Q: What does PET-OMat-S (machine-learned potential) give for Cd3SnS2Te2 (P4/mmm)?
A: The volume per atom is 26.2 Å³/atom.

Q: What does PBE give for ScGaCaN2 (R3m, No. 160)?
A: The volume per atom is 14.5 Å³/atom.

Q: What does revPBE give for CoNi4Si10 (R-3m)?
A: The volume per atom is 13.6 Å³/atom.

Task: estimate the r²SCAN+rVV10 result for ReZrS2Te2 (P-6m2, No. 187) (at p = 1 GPa).
Answer: volume per atom 22.5 Å³/atom

Experimentally, PtS2 (P-3m1) has a volume of 18.26 Å³/atom (diffraction).
Q: What does GFN1-xTB (tight binding) give for platinum disulfide (P-3m1, No. 164)?
A: The volume per atom is 16.2 Å³/atom.

Measurements on VTaO5 (Pnma) at ambient pressure find a volume of 16.19 Å³/atom (diffraction).
Q: What does PBE give for VTaO5 (I4mm, No. 107) (at p = 6 GPa)?
A: The volume per atom is 16.6 Å³/atom.

Task: estimate the PET-MAD-S 1.6 (machine-learned potential) result for SiSnO4 (Cmmm, No. 65).
Answer: volume per atom 9.9 Å³/atom

Q: What does r2SCAN give for L10 CuNi?
A: The volume per atom is 10.9 Å³/atom.